Simulation summary

At the PBE+D3(BJ) level, 3R-MoS2 in R3m (+2.25% biaxial strain in the (0001) plane) shows a lattice strain Δd/d$_{0}$ of the (0001) planes of -1.181 %.
At the HSE06@PBE level, an ultrathin sheet of Y$_{2}$Se$_{3}$ shows an electron affinity of 4.20 eV.
At the r²SCAN+rVV10 level, MgIn$_{2}$H$_{8}$ in P-3m1, No. 164 (remark: doubtful: it includes the strain energy of another functional's geometry) shows a formation energy per atom of 0.09 eV atom⁻¹.
At the rigid-ion Morse (force field) level, BaSr2Zr3O9 in P-3m1 shows a c$_{44}$ of 129.6 GPa, a Poisson's ratio (Voigt–Reuss–Hill average) of 0.264, a speed of sound (longitudinal, polycrystalline) of 7.536 km/s, a transverse elastic wave velocity in the polycrystal of 4.268 km/s and a Debye temperature from elastic constants of 579.2 K.
According to MACE-MPA-0 (machine-learned potential), Zr6NbN7 in R-3m has an incompressibility of 256 GPa.
According to PBE+D3(BJ), ordered Bi$_{2}$S$_{1.5}$Te$_{1.5}$ in R3m, No. 160 (remark: doubtful: the gap is so narrow that the bands may be inverted) has a m$_{h}$* (harmonic average over directions) of 0.445 m_0.
According to rVV10, HfGeTi2O8 in Pmm2 has an atomic volume of 11.4 Å3/atom.
According to DFT (LDA), NaAg$_{3}$Li$_{4}$S$_{4}$ in P-43m, No. 215 ((001) plane strained biaxially by +2%, remaining dimensions unchanged) has an energy relative to the unstrained structure of 5.401 meV/atom and an average in-plane stress (σ$_{xx}$ + σ$_{yy}$)/2 (tensile > 0) of 2.357 GPa.
At the AM05 level, Cd$_{3}$SSe$_{2}$ in P-3m1, No. 164 shows a calculated bandgap of 0.00 eV.
According to DFT-PBEsol, a sheet of TiBr2 (on the lattice of ZrBr2) has an electron affinity of 4.11 eV.
According to DFT-PBEsol, rock-salt ScN in Fm-3m has a lattice constant a of 4.473 Å, a theoretical density of 4.378 g/cm³, an average nearest-neighbor distance of 2.236 Å and a shortest Sc–X distance (X any atom) of 2.236 Å. In the lab, it shows a = 4.505 Å (NaCl type) and a density of 4.2 g/cm³.
According to PET-OMAD-S (machine-learned potential), MoB$_{2}$ in P6$_{3}$/mmc, No. 194 (P = 16 GPa) has an atomic volume of 8.6 Å3/atom. In the lab, MoB2 (P6/mmm) at ambient pressure shows a volume of 8.36 Å³/atom (diffraction).
According to PET-OMat-S (machine-learned potential), RbMgNdHg in F-43m (remark: not the ground state) has a lowest zone-center optical phonon frequency (negative if imaginary) of 41.72 cm^-1.
According to DFT-PBE, Ag2ScAlO4 in P-6m2 has a theoretical density of 5.715 g/cm³, an average nearest-neighbor distance of 2.058 Å, a lattice constant a of 3.075 Å, a c of 24.96 Å and an average distance from the Sc site to its 6 nearest neighbors of 2.084 Å.
According to DFT-PBEsol, rocksalt CsCl has a theoretical density of 3.402 g/cm³, an average nearest-neighbor distance of 3.451 Å, a lattice constant a of 6.902 Å and an average distance from the Cl site to its 6 nearest neighbors of 3.451 Å. In experiments on CsCl (Fm-3m), the density is 3.23 g/cm³ (halite type, high-temperature phase) and a = 7.094 Å (B1, high-temperature form, above 470 C).
According to DFT (LDA), ordered HgS$_{0.5}$Te$_{0.5}$ in R3m, No. 160 has a lattice constant a of 4.328 Å, a c of 21.31 Å, a theoretical density of 8.081 g/cm³, an average nearest-neighbor distance of 2.585 Å, a shortest Hg nearest-neighbour distance of 2.502 Å and a longest center-to-vertex distance in the Hg coordination polyhedron of 2.776 Å.
According to DFT-r2SCAN, Hf$_{3}$CN$_{2}$ in C2/m, No. 12 has a near-Fermi-level density of states (DOS, window half-width ≈ 0.4 eV) of 0.235 states/eV per atom and a relative energy taking the C2/m atomic ordering with 44% unlike-species pairs as zero of -5.380 meV/atom.
According to DFT-PBE, rutile GeO$_{2}$ in P4$_{2}$/mnm, No. 136 ((001) plane strained biaxially by +1.5%) (remark: without LO-TO splitting) has a maximum zone-center phonon frequency (no LO-TO splitting) of 762 cm^-1. When unstrained GeO2 (rutile-type, P42/mnm) is measured, the highest zone-centre phonon is 873 cm⁻¹ (300 K, micro-Raman spectroscopy).
According to DFT-PBEsol, zinc-blende HgSe in F-43m has an atomic volume of 29.0 Å3/atom. Experiment gives HgSe (F-43m) a volume of 27.98 Å³/atom (diffraction).
According to PET-OMat-S (machine-learned potential), InVSe$_{4}$ in Cmmm, No. 65 (P = 5 GPa) has an atomic volume of 23.2 Å3/atom.
According to DFT-PBEsol, GeSb2Te4 in I-4m2 has a formation energy per atom of -0.01 eV atom⁻¹. Experiment gives GeSb2Te4 (layered tetradymite-like, R-3m) a formation enthalpy of -79.14 kJ/mol (298 K, silver-saturated, extrapolated from 455-505 K, EMF of galvanic cells).
According to Stillinger-Weber (force field), HgCd$_{3}$S$_{2}$Se$_{2}$ in P3m1, No. 156 has a Voigt–Reuss–Hill shear modulus of 31.78 GPa, a Hill-averaged Young's modulus of 80.80 GPa, a c$_{11}$ of 103.5 GPa, a c$_{12}$ of 38.64 GPa, a c$_{13}$ of 34.41 GPa and a c$_{33}$ of 107.5 GPa.
At the r²SCAN+D3(BJ) level, ordered W$_{0.5}$Mo$_{0.5}$S$_{2}$ in P-3m1, No. 164 shows a formation energy per atom of -1.03 eV atom⁻¹.
According to DFT-PBEsol, body-centered cubic K has a lattice constant a of 5.215 Å, a theoretical density of 0.916 g/cm³, an average nearest-neighbor distance of 4.516 Å and a shortest K–X distance (X any atom) of 4.516 Å. Experimentally, it has a = 5.25 Å (bcc, equilibrium value at absolute zero) and a density of 0.86 g/cm³ (cubic, 293 K).
At the MACE-MPA-0 (machine-learned potential) level, CsCl-type LiAu in Pm-3m (remark: without LO-TO splitting) shows a maximum zone-center phonon frequency (no LO-TO splitting) of 307 cm^-1.
At the DFT-PBE level, TaB$_{2}$ in P6$_{3}$/mmc, No. 194 (remark: doubtful) shows a near-Fermi-level density of states (DOS, window half-width ≈ 0.4 eV) of 0.095 states/eV per atom.
At the DFT (LDA) level, Au$_{2}$HgIn in P-6m2, No. 187 (P = 0.5 GPa) shows a lattice constant a of 4.294 Å, a c of 16.07 Å, a theoretical density of 13.77 g/cm³, an average nearest-neighbor distance of 2.746 Å and an average distance from the In site to its 6 nearest neighbors of 2.816 Å.
According to DFT-PBEsol, Pb$_{2}$FeSe$_{2}$Te in P3m1, No. 156 has a net magnetic moment μ of 0.63 Bohr magnetons per atom.
At the rev-vdW-DF2 level, an ultrathin sheet of PtSSe (ε$_{biax}$ = -0.8% in plane) shows a calculated direct band gap of 1.644 eV.
At the HSE06@PBE level, an ultrathin sheet of AgP$_{2}$BiSe$_{6}$ (ε$_{biax}$ = -1.5% in plane) shows a calculated direct band gap of 2.553 eV.
At the PBE+D3(BJ) level, MoSSe in Cm, No. 8 shows a shortest Mo nearest-neighbour distance of 2.393 Å and a longest center-to-vertex distance in the Mo coordination polyhedron of 2.531 Å.
According to GW (G0W0 from PBEsol), BaTiO$_{3}$ in Pm-3m, No. 221 has a calculated bandgap of 3.31 eV. In experiments on it, the band gap is 3.41 eV (thermal gap from high-temperature equilibrium conductivity (above 600 C), conductivity minimum vs PO2).